HfPdNiGa in F-43m
functional: MACE-MPA-0 (machine-learned potential)
lowest zone-center optical phonon frequency (negative if imaginary): 97.31 cm⁻¹

Mg5TiGa2 in C222
functional: GGA-PBEsol
lowest zone-center optical phonon frequency (negative if imaginary): 69.69 cm⁻¹

NaLiNb₂S₄ in P-3m1, #164
functional: PET-OMAD-S (machine-learned potential)
lowest zone-center optical phonon frequency (negative if imaginary): 54.77 cm⁻¹

manganese(II) metasilicate (MnSiO₃) in R-3, #148
functional: vdW-DF2
lowest zone-center optical phonon frequency (negative if imaginary): 160.2 cm⁻¹

In₃Ga₂P₄Sb in R3m, #160, +1.6% biaxial strain in the (0001) plane, other dimensions held
functional: PET-OMAD-S (machine-learned potential)
lowest zone-center optical phonon frequency (negative if imaginary): 30.87 cm⁻¹

SbNbO₄ in Cmc2₁, #36
functional: r²SCAN
lowest zone-center optical phonon frequency (negative if imaginary): 62.99 cm⁻¹

chalcopyrite-type zinc tin diphosphide
functional: GGA-PBEsol
lowest zone-center optical phonon frequency (negative if imaginary): 79.62 cm⁻¹
directionally averaged lattice thermal conductivity κ_L at 300 K: 39.56 W/(m K)
phonon thermal conductivity perpendicular to the c-axis at 300 K: 38.75 W/(m K)
lattice contribution to the c-axis thermal conductivity at 300 K: 41.18 W/(m K)
Tr(κ_L)/3 at 300 K with zero isotopic mass variance: 45.61 W/(m K)
observed: thermal conductivity 4.2 W/(m K) (polycrystal, 300 K, flash thermal diffusivity)

Hf₄N in Pm-3m, #221
functional: GGA-PBEsol
lowest zone-center optical phonon frequency (negative if imaginary): 119.8 cm⁻¹

CsLiSnBr4Cl2 in C2, -2% biaxial strain in the (001) plane
functional: GGA-PBEsol
lowest zone-center optical phonon frequency (negative if imaginary): 29.78 cm⁻¹

NbVW in P-3m1, #164
functional: GGA-PBEsol
lowest zone-center optical phonon frequency (negative if imaginary): 136.2 cm⁻¹

Ga₃BP₄ in P-4m2, #115
functional: GFN1-xTB (tight binding)
lowest zone-center optical phonon frequency (negative if imaginary): 73.84 cm⁻¹

Ta2NbWCu2 in Cmmm
functional: MACE-MPA-0 (machine-learned potential)
lowest zone-center optical phonon frequency (negative if imaginary): 47.02 cm⁻¹